hexagonal MoVS2Se2 (P-6m2, #187), lattice fixed to that of WMoS2Se2 by DFT (PBE) → magnetization M 0.15 μ_B/atom
trigonal Mo2Sn2S7Se (P3m1, #156), ε_[11-20] = +0.5%, uniaxial by DFT (LDA) → density of states N(E) averaged over approximately E_F ± 0.4 eV 0.196 states/eV per atom, strain energy 0.191 meV/atom, uniaxial stress (tension positive) 0.737 GPa
orthorhombic KNa2S3 (Amm2, #38) by DFT (PBE) → average electron effective mass 0.50 m_0
monoclinic ordered Sn0.375Si0.625 (Cm, #8), -3.6% [100] uniaxial strain, lateral dimensions fixed by DFT (PBE) (remark: doubtful) → density of states N(E) averaged over approximately E_F ± 0.4 eV 0.110 states/eV per atom
pyrolusite (MnO2) by DFT (PBEsol) (remark: not the ground state) → mean atomic volume 9.2 Å³/atom; vs measured: volume 9.25 Å³/atom (diffraction)
HfTi3O8 (C2/m), +2.4% shear strain between [001] and [010] by hybrid DFT (HSE06) → computed minimum direct band gap 3.405 eV
Ba2C (R-3m), on the lattice of Ba2N by rSCAN → average v_F 1.745 10⁵ m/s
TlGeI3 (R3m), -0.8% uniaxial strain along [0001] by GW (G0W0@PBE) → computed minimum direct band gap 1.381 eV
hexagonal Pt2Mn3W3 (P-6m2, #187), (11-20) plane strained biaxially by -1.5% by DFT (PBEsol) → density of states N(E) averaged over approximately E_F ± 0.2 eV 0.916 states/eV per atom, strain energy 9.245 meV/atom, mean in-plane stress (negative in compression) -7.245 GPa
orthorhombic ReMo3S8 (Pmm2, #25), (010) plane strained biaxially by -1.5% by PBE+D3(BJ) → density of states N(E) averaged over approximately E_F ± 0.4 eV 0.229 states/eV per atom, strain energy 6.276 meV/atom, mean in-plane stress (negative in compression) -3.765 GPa
CdCo5O6 (P3m1), at 8 GPa by DFT (PBE) (remark: doubtful) → density of states N(E) averaged over approximately E_F ± 0.4 eV 0.796 states/eV per atom, spin polarization around the Fermi energy -58.27 %
orthorhombic TaW2N3 (Immm, #71) by DFT (PBEsol) → E_f -0.33 eV atom⁻¹
tetragonal CdAg (P4/mmm, #123) by DFT (PBE) → incompressibility 74 GPa
rhombohedral PbCdSSe (R3m, #160), (10-10) plane strained biaxially by -2% by DFT (PBEsol) → computed minimum direct band gap 0.791 eV
monoclinic ordered Sn0.5Si0.5O2 (P2_1, #4), ε_[100] = +3.6%, uniaxial by DFT (r2SCAN) → a-axis length 5.513 Å, cell length b 4.239 Å, c 7.672 Å, ρ 3.904 g/cm³, ⟨d_NN⟩ 1.736 Å, shortest bond length from Si to its first coordination sphere 1.614 Å
C, two-dimensional crystal by revTPSS (remark: doubtful) → vacuum work function 4.15 eV
SnPt2S2Te3Se, sheet by r2SCAN+rVV10 (remark: doubtful) → directionally averaged hole effective mass (harmonic mean) 0.831 m_0
orthorhombic GeZrO4 (Pban, #50), lattice fixed to that of HfZrO4 by DFT (PBE) → computed E_gap 2.39 eV
orthorhombic Ni6Co3Fe2Mn (Pmm2, #25), lattice fixed to that of MnFe2Pt3Ni6 by DFT (PBEsol) → density of states N(E) averaged over approximately E_F ± 0.4 eV 0.992 states/eV per atom, spin polarization around the Fermi energy -47.70 %, largest on-site spin moment 3.289 Bohr magnetons
tetragonal Pt2FeMn (P4/mmm, #123) by DFT (PBE) (remark: not the ground state) → density of states N(E) averaged over approximately E_F ± 0.2 eV 0.690 states/eV per atom, average v_F 4.406 10⁵ m/s, spin polarization around the Fermi energy -35.70 %, largest on-site spin moment 3.730 Bohr magnetons
Ba2SrTi3O9 (Cmmm), -2% biaxial strain in the (001) plane by DFT (PBEsol) → strain energy 12.36 meV/atom, mean in-plane stress (negative in compression) -8.119 GPa
CdZnTe2 (P-4m2), -1.2% biaxial strain in the (110) plane by PET-OMat-S (machine-learned potential) (remark: without LO-TO splitting) → maximum zone-center phonon frequency (no LO-TO splitting) 164 1/cm
monoclinic Nb2O5 (P2/m, #10) by MACE-MPA-0 (machine-learned potential) (remark: doubtful) → mean atomic volume 14.5 Å³/atom; vs measured: Nb2O5 (C2/c): volume 11.91 Å³/atom (diffraction)
Ga6Al2TeSe7 (P3m1) by HSE06@PBE → computed minimum direct band gap 1.324 eV